Formula  Space group  Case  experimental value  Method  Remark  Calculated direct gap Eg,dir [eV]
CsCu₅Se₃  No. 51  -  band gap = 1.4 eV (optical absorption)  DFT (PBEsol)  doubtful: the gap is so narrow that the bands may be crossed or inverted  0.113
HfSn2Se6  P-31m  sheet, 3 layers  -  r2SCAN+D3(BJ)  -  0.762
NaAgC2  P4/mmm  (110) surface, 15.8 Å film  -  r2SCAN meta-GGA  -  2.066
RbLi₂F₃ (100) surface  No. 139  7.7 Å slab  -  HSE06 hybrid DFT  -  7.559
TlBr  P63/mmc  -  TlBr (CsCl structure, Pm-3m): smallest direct gap = 3.02 eV (4.2 K, X6+ to X6-)  WC  -  2.138
InGa₂AlSe₆ (001) surface  No. 15  6.5 Å slab  -  HSE06 hybrid DFT  -  2.470
thallous nitrite (10-10) surface  No. 152  6.4 Å slab  -  r2SCAN meta-GGA  -  2.011
Ca₃W₂N₆  -  (101) slab, about 8 Å thick, orientation given in the ordered crystal's axes, with arsenic in place of the outermost nitrogen  -  HSE06 hybrid DFT  -  1.242